Computed values

Crystal, Symmetry, Case, Theory, Remark, Result, experiment
rhombohedral LaAlO3, R-3c, "(11-20) surface, 10.7 Å film", HSE, -, theoretical bandgap 5.20 eV, "bulk LaAlO3 (perovskite, R-3c): band gap = 5.6 eV"
InGa5AsP2Sb3, "Cm, No. 8", -, GGA-PBE, -, average distance from As to its 4 nearest neighbors 2.565 angstrom; average distance from P to its 4 nearest neighbors 2.499 angstrom, -
zirconium nitride, "P63/mmc, No. 194", "Hf on the Zr site (Hf_Zr), dopant: Hf, 25%", r²SCAN, -, unit cell dimension a 3.173 angstrom; unit-cell parameter c 5.474 angstrom; mean dopant-site bond length (CN = 6) 2.266 angstrom, -
ordered PdGe0.5Si0.5(001) surface, "P21/m, No. 11", 12.6 Å thick film, LDA, -, work function Φ 4.76 eV, -
TiTaAlC, "P-3m1, No. 164", "Zn on the Al site (Zn_Al), 1/8 substitution", GGA-PBEsol, -, DOS within ~0.4 eV of E_F 0.346 states/eV per atom, -
KRbSn2O3, R-3m, -, GGA-PBE, -, theoretical bandgap 0.91 eV, -
InGaAlSb3, P3m1, -, GGA-PBEsol, -, bulk modulus 49 GPa, -
germanium telluride, -, atomically thin sheet, LAK, -, ionization potential (IP) 3.76 eV, -
PbFCl(11-20) surface, "P63/mmc, No. 194", 4.3 Å thick film, LDA, -, theoretical E_g^dir 3.887 eV, "bulk PbFCl (P4/nmm): band gap = 5.2 eV (single crystal, reflection spectroscopy)"
rock-salt silver chloride(001) surface, -, 14.0 Å thick film, GGA-PBE, -, γ_surf 0.13 J m⁻², -
α-silicon nitride, -, "C on the N site (C_N) (site 2 of 4), 1/16 substitution", r²SCAN, "doubtful: the moment doesn't fit the electron count, so bands are partly filled on this k-mesh", total spin moment m_s of the cell 0.501 μ_B; largest local spin magnetic moment μ_spin 0.210 μ_B, -
ordered TiGe0.5Si1.5, "P2, No. 3", "Nb on the Ti site (Nb_Ti) (next to 2 Ge and 8 Si), dopant: Nb, 6.25%", GGA-PBEsol, -, unit cell dimension a 4.824 angstrom; lattice parameter b 8.284 angstrom; unit-cell parameter c 4.909 angstrom; mean dopant-site bond length (CN = 10) 2.710 angstrom; relative change in volume per atom 0.282 %, -
wurtzite indium antimonide(10-10) surface, -, 15.9 Å thick film, GGA-PBE, -, CBM depth below vacuum 3.87 eV, InSb (F-43m): electron affinity = 4.59 eV (300 K)
Be2BiI, P3m1, "(11-20) surface, 4.1 Å film", r²SCAN, "doubtful: the cells may differ in a second way, such as a distortion that only some of them made, so their differences needn't come from the stated change", ionization potential (IP) 5.38 eV, -
K4I2BrCl, "I4/mmm, No. 139", -, WC, doubtful: it includes the strain energy of another functional's geometry, ΔE_mix vs. Im-3m K4Br3Cl and Im-3m K4I3Cl 9.909 meV per atom, -
ordered Hf0.5Ti0.5O2, "P21, No. 4", -, GGA-PBEsol, -, volume 10.1 Å³/atom, -
ordered InSe0.5S0.5(100) surface, "Pmn21, No. 31", 6.1 Å thick film, PBE0@PBE, "doubtful: the step to a band edge, which was taken from another method's bands, may not hold here", CBM depth below vacuum 4.16 eV, -
TiWTa2Ge4Si4, "C222, No. 21", -, GGA-PBE, -, theoretical bandgap 0.00 eV, -
Mg2ZnO3, "Immm, No. 71", -, GGA-PBE, -, unit cell dimension a 3.031 angstrom; lattice parameter b 4.277 angstrom; unit-cell parameter c 9.077 angstrom; crystal density 4.572 g/cm^3; avg. NN distance r_NN 2.125 angstrom; shortest interatomic distance 2.119 angstrom, -
TiMoS2Se2, P3m1, "Cl substituting for Se (site 1 of 4), 1 in 12", LDA, doubtful, DOS within ~0.4 eV of E_F 0.365 states/eV per atom, -
PdTeSe, "P3m1, No. 156", "I on the Te site (I_Te), dopant: I, 25%", PW91, -, DOS within ~0.4 eV of E_F 0.481 states/eV per atom, -
BiIn2SbTe6, -, atomically thin sheet, GGA-PBE, doubtful, ionization potential (IP) 5.20 eV, -
β-tin germanium, "I41/amd, No. 141", -, GFN1-xTB (tight binding), -, volume 19.2 Å³/atom, Ge (Fd-3m): volume = 22.63 Å³/atom (diffraction)
CoNi3O6, "R3, No. 146", -, GGA-PBE, -, formation enthalpy -0.84 eV per atom, -